[DFT (PBEsol)] trigonal Ca2AsCl (#156), ε_biax = +3% in the (0001) plane (remark: without LO-TO splitting): top zone-centre optical mode = 243 cm⁻¹
[LAK] Ge5SiN8 (I-4), +2% biaxial strain in the (001) plane (remark: doubtful): hole effective mass mh* harmonically averaged over directions = 1.558 m0
[DFT (PBE)] hexagonal ordered Ni2Ge0.5Si0.5 (#187): unit cell dimension a = 3.970 angstrom, c lattice constant = 5.049 angstrom, calculated density = 8.084 g cm⁻³, ⟨dNN⟩ = 2.354 angstrom, distance from germanium to the closest atom in its first coordination shell = 2.292 angstrom, longest Ge bond length in the first coordination shell = 2.628 angstrom
[rev-vdW-DF2] monoclinic SnPSe3 (#12): calculated density = 4.528 g cm⁻³, ⟨dNN⟩ = 2.382 angstrom, unit cell dimension a = 6.886 angstrom, unit-cell parameter b = 12.17 angstrom, c lattice constant = 7.128 angstrom, conventional unit cell angle β = 108.3 deg; vs experiment: SnPSe3 (phase not stated): density 5.08 g/cm³ (monoclinic)
[r2SCAN meta-GGA] Hf3ZrO8 (P-4m2), +1% biaxial strain in the (100) plane: hole effective mass mh* harmonically averaged over directions = 1.260 m0, energy relative to the unstrained structure = 1.808 meV atom⁻¹, average in-plane normal stress (+ tensile, − compressive) = 2.858 GPa
[MACE-MPA-0 (machine-learned potential)] hexagonal WSiC2 (#186), ε_biax = -3% in the (0001) plane: volume = 11.1 Å³/atom
[r²SCAN+rVV10] cubic ordered Si0.125Ge0.875 (#215): calculated minimum direct band gap = 0.809 eV
[DFT (PBEsol)] orthorhombic CoFePt2Ni4 (#47): net magnetization = 1.03 μ_B/atom
[rev-vdW-DF2] tetragonal CdGeO2 (#99), 1 GPa (remark: doubtful: it relaxed to a cell whose proportions differ from the given one's by over 8%): average electron effective mass = 0.53 m0
[DFT (PBE)] Y2Sc2InN5 (R3m), -4.5% biaxial strain in the (11-20) plane, other dimensions held: ⟨dNN⟩ = 2.236 angstrom, distance from scandium to the closest atom in its first coordination shell = 2.180 angstrom, longest Sc bond length in the first coordination shell = 2.290 angstrom
[DFT (PBE)] alpha-ZrSi: volume = 17.8 Å³/atom; vs experiment: volume 17.41 Å³/atom (diffraction)
[AM05] tetragonal SnPb2CGe2 (#119) (remark: doubtful: it includes the strain energy of another functional's geometry): formation energy from the elements = 0.71 eV atom⁻¹
[PBEsol+D3(BJ)] trigonal CaZn2P2 (#164), (0001)-plane biaxial strain: +2%, cell clamped out of plane: calculated band gap = 0.63 eV
[CHGNet 0.3.0 (machine-learned potential)] cubic TiH2: lowest ω_opt(Γ) (< 0 if imaginary) = 599.1 cm⁻¹
[DFT (PBEsol)] monoclinic CsGaTe2 (#15), ε_biax = -1% in the (010) plane: calculated band gap = 1.46 eV
[DFT (PBE)] monoclinic Rb4Si2GeCS2 (#8), [100] axis strained uniaxially by +1.6%: volume = 29.3 Å³/atom
[HSE06 hybrid DFT] monoclinic ordered In0.75Al0.25N (#6): calculated band gap = 1.45 eV
[DFT (PBE)] alpha-Si3N4 (#159), [11-20] axis strained by -1.5%, remaining dimensions unchanged: calculated minimum direct band gap = 4.908 eV; vs experiment: unstrained Si3N4 (P31c): optical gap 5.6 eV (powder, diffuse reflectance edge)
[DFT (PBEsol)] rhombohedral CoPt2Cu2 (#160), [11-20] axis strained uniaxially by +3%: c lattice constant = 31.30 angstrom, calculated density = 14.63 g cm⁻³, ⟨dNN⟩ = 2.566 angstrom, distance from platinum to the closest atom in its first coordination shell = 2.589 angstrom, longest Pt bond length in the first coordination shell = 2.745 angstrom, strain averaged over the two transverse directions = -0.937 %
[DFT-LDA] monoclinic Cr2Br5 (#15): volume = 24.8 Å³/atom
[HSEsol] 2H-CuInO2 (#194): calculated minimum direct band gap = 2.572 eV
[r2SCAN meta-GGA] As2SbTe2S (P-3m1): calculated density = 6.186 g cm⁻³, ⟨dNN⟩ = 2.872 angstrom, unit cell dimension a = 3.821 angstrom, c lattice constant = 11.86 angstrom, average distance from the As site to its 6 nearest neighbors = 2.776 angstrom
[EAM (force field)] trigonal ordered W0.5Mo0.5Al5 (#149): lowest ω_opt(Γ) (< 0 if imaginary) = 46.41 cm⁻¹
[revPBE] cubic PbTiO3 (remark: doubtful: it includes the strain energy of another functional's geometry): formation energy from the elements = -2.10 eV atom⁻¹; vs experiment: PbTiO3 (macedonite, P4mm): formation enthalpy -1198.7 kJ/mol (298.15 K)